Computed values

r2SCAN gives monoclinic CsRbCuP [P21/m] a calculated density of 4.18 g cm⁻³ and a cohesive energy of 2.57 eV per atom.

r2SCAN+rVV10 predicts that orthorhombic LaWN3 [Pna21] has a heat of formation of -1.28 eV per atom.

r2SCAN predicts that hexagonal LiYbSn [P-6m2] has a maximum magnetic moment on an individual atom of 0.26 Bohr magnetons, a saturation magnetization of 0.01 T, an absolute value of the spin polarization at EF of 32 % and a lowest energy among non-FM spin configurations, referenced to FM of -8 meV per magnetic atom.

r2SCAN+rVV10 predicts that Ra2BaTeS2 [P-3m1] has a calculated density of 5.69 g cm⁻³, an E_compound − E_competing phases of 36 meV per atom and a cohesive energy of 4.58 eV per atom.

r2SCANh gives La2Ac2N2Te3 [C2/m] a magnetic moment per atom of 0.00 μ_B/atom.

PBE predicts that cubic ScZrF6 [Fm-3m] has a calculated density of 2.89 g cm⁻³, an E_compound − E_competing phases of 61 meV per atom, a cohesive energy of 5.82 eV per atom and a DOS(EF) of 0.40 per eV per atom.

HSE06 predicts that LiFe5O8 [R-3m] has a V/N of 10.3 Å³/atom. As measured, LiFe5O8 (P4332) has a volume of 10.32 Å³/atom (diffraction).

optB86b-vdW predicts that trigonal BaPb2Sb2 [P-3m1] has a magnetic moment per atom of 0.00 μ_B/atom.